Ti7Fe9Si2 in R-3m by PBE → net magnetization 0.55 μB/atom
Fe2ScOsO8 in Cmmm by r²SCAN+U → net magnetization 0.00 μB/atom
monoclinic CuBe2Cr3O12 in C2 by PBE → net magnetization 0.06 μB/atom
triclinic Ni7In2Si8O26 in P-1 by r²SCAN+U (remark: the magnetic order is undecided) → net magnetization 0.33 μB/atom
FeNiP in P-62m by PBE → net magnetization 0.36 μB/atom
LaTiTaO6 in P312 by r²SCAN → net magnetization 0.00 μB/atom
orthorhombic RbFeO2 in Ima2 by r²SCAN+U+rVV10 → net magnetization 0.00 μB/atom
rhombohedral Fe3Pt in R-3m by r²SCAN → net magnetization 2.29 μB/atom; vs experimental value: Fe3Pt (Cu3Au (L1_2) type, ordered, Pm-3m): saturation moment per atom = 2.2 μB (extrapolated to 0 K, magnetization)
rhombohedral Tl2Ca2Se3 in R-3m by PBE → net magnetization 0.00 μB/atom
hexagonal AgLaO2 in P63/mmc by r²SCAN → net magnetization 0.00 μB/atom
tetragonal Sr2MgWO6 in I4/m by HSE06 → net magnetization 0.00 μB/atom
MnAl2O4 spinel in Fd-3m by r²SCAN+U → net magnetization 0.00 μB/atom
ScHfRh6Be in F-43m by r²SCAN → net magnetization 0.00 μB/atom
trigonal Li2GeTeO6 in P-31c by r²SCAN → net magnetization 0.00 μB/atom
Tl2PbO2 in Cmcm by r²SCAN+rVV10 → net magnetization 0.00 μB/atom
monoclinic ZrTeI2 in C2/m by HSE06 → net magnetization 0.00 μB/atom
monoclinic Rb5Ca2Y5Se12 in Pm by r²SCAN+rVV10 → net magnetization 0.00 μB/atom
AcNb4O6 in P4/mmm by r²SCAN → net magnetization 0.00 μB/atom
tetragonal ZnAl2S4 in I-4 by r²SCAN+rVV10 → net magnetization 0.00 μB/atom
tetragonal Co8Pt in I4/mmm by r²SCAN → net magnetization 1.72 μB/atom
rhombohedral CaCrF6 in R-3 by r²SCAN+U → net magnetization 0.25 μB/atom
CoRh3 in P63/mmc by r²SCAN → net magnetization 0.96 μB/atom
orthorhombic LaAsSe in Pnma by r²SCAN+rVV10 → net magnetization 0.00 μB/atom
tetragonal Sb2O3 in P42/m by PBE → net magnetization 0.00 μB/atom
orthorhombic Tl2MnI4 in Cmmm by r²SCAN+U (remark: the magnetic order is undecided) → net magnetization 0.00 μB/atom
monoclinic CsAuClF in C2/m by HSE06 → net magnetization 0.00 μB/atom
orthorhombic CaNi3O6 in Cmcm by r²SCAN+rVV10 → net magnetization 0.00 μB/atom
rhombohedral LuOF in R-3m by HSE06 → net magnetization 0.00 μB/atom
orthorhombic CrSBr in Pmmn by r²SCAN → net magnetization 1.00 μB/atom; vs experimental value: saturation moment per atom = 0.9167 μB (orthorhombic layered van der Waals, single crystal, in a saturating field, magnetization)
CoF3 in C2 by r²SCAN+U → net magnetization 0.20 μB/atom
orthorhombic FeSb2 in Pnnm by r²SCAN → net magnetization 0.00 μB/atom
tetragonal MoTcO5 in P4/n by r²SCAN+U → net magnetization 0.00 μB/atom